DFT results

Compound & Symmetry & Case & Method & Remark & Result & experiment \\
\hline
HfFeCu₂ & R3m & - & r²SCAN & - & ΔEf -0.02 eV/atom & - \\
CaRhAs & P2₁3 & - & r2SCAN+rVV10 & - & net spin moment 0.00 μB per atom & - \\
Si₂Sb₂Te & P2₁/c & - & r2SCAN+rVV10 & - & net spin moment 0.00 μB per atom & - \\
Cu₃WO₅ & Pmma & - & r2SCAN+U & - & volume 13.3 Å3/atom & - \\
CaCu5-type YCu5 & P6/mmm & - & r²SCAN & - & ΔEf -0.19 eV/atom & - \\
TaNbTe4 & P21/m & no spin & r2SCAN+rVV10 & - & calculated energy band gap 0.00 eV & - \\
SnSiO4 & P21 & - & r2SCAN+rVV10 & - & net spin moment 0.00 μB per atom & - \\
NaNi₃O₆ & C2/m & - & r2SCAN+U+rVV10 & - & B0 79 GPa & - \\
CrOsO4 & I41md & - & r2SCAN+rVV10 & - & B0 257 GPa & - \\
YNi₄PSe₄ & P3 & - & r2SCAN+rVV10 & the magnetic order is undecided & largest atomic magnetic moment 0.97 Bohr magnetons; saturation magnetic polarisation Js 0.02 T; absolute spin polarisation at the Fermi level 19 % & - \\
Mo₂CrB₂ & P4/mbm & - & GGA-PBEsol & - & volume 10.3 Å3/atom & - \\
zinc-blende BeO & - & - & r²SCAN & - & volume 6.8 Å3/atom & BeO (P63mc): volume 6.90 Å³/atom (diffraction) \\
CrAgAl₂ & P4mm & - & r²SCAN & - & volume 15.4 Å3/atom & - \\
Cr₃O₅ & P-1 & - & r2SCAN+U & - & ΔEf -2.18 eV/atom & - \\
rock-salt NbC & - & compare: mixture & LDA & - & volume V calculated within the local density approximation (LDA) 10.84 Å3/atom; energy of formation ΔEf (DFT-LDA) -0.628 eV/atom & volume 11.16 Å³/atom (diffraction), formation enthalpy -33.2 kcal/mol (298 K) \\
pyroxene-type BiGaO₃ & - & - & DD-r2SCANH with spin-orbit coupling & - & calculated energy band gap 3.61 eV & - \\
Sc₂FeCo & I4/mmm & - & r²SCAN & - & ΔEf -0.07 eV/atom & - \\
MgAl2B28 & P1 & - & r²SCAN & - & volume 7.8 Å3/atom & - \\
Fe2O(PO4) & C2/c & - & HSE & - & largest atomic magnetic moment 3.96 Bohr magnetons; saturation magnetic polarisation Js 0.00 T; energy change from FM to the most stable non-FM ordering -55 meV per magnetic atom & Fe2O(PO4) (Pnma): ordered moment 4.22 μB (for Fe, the larger of two iron sites, at 12.1 K) \\
Nb10V14GaSn7H2 & Cmmm & (110) surface & GGA-PBEsol & - & γ_surf 2.01 J m⁻² & - \\
CuWO₃ & Cmmm & no spin & r²SCAN & - & volume 13.8 Å3/atom & - \\
BaYO(BO₃) & Pnma & - & HSE & - & net spin moment 0.00 μB per atom & - \\
LaTi₁₅O₂₄ & R-3 & - & r2SCAN+U & - & ΔEf -3.16 eV/atom & - \\
CuCdO2 & I41/a & - & r²SCAN & the magnetic order is undecided & net spin moment 0.00 μB per atom & - \\
W₄Tc & I4/mmm & - & r²SCAN & - & volume 15.6 Å3/atom & - \\
NaAlTe₂ & C2/m & - & r²SCAN & - & volume 36.3 Å3/atom & - \\
FeCr₃N₈ & P-6m2 & - & r²SCAN & - & volume 8.0 Å3/atom & - \\
cubic perovskite BaNbO₃ & - & - & r²SCAN & - & ΔEf -3.12 eV/atom & - \\
LaCo₄Ru & Cmmm & - & GGA-PBEsol & - & volume 14.4 Å3/atom & - \\
Pt₁₂(BF₄)(PO₄)(SO₄)₁₀ & P2 & - & r²SCAN & - & net spin moment 0.00 μB per atom & - \\
NiTh2SnF4 & R3m & (0001) surface, no spin & r²SCAN & - & γ_surf 0.57 J m⁻² & - \\
Sr₃BiO₅ & P2₁/c & - & r²SCAN & - & volume 16.8 Å3/atom & - \\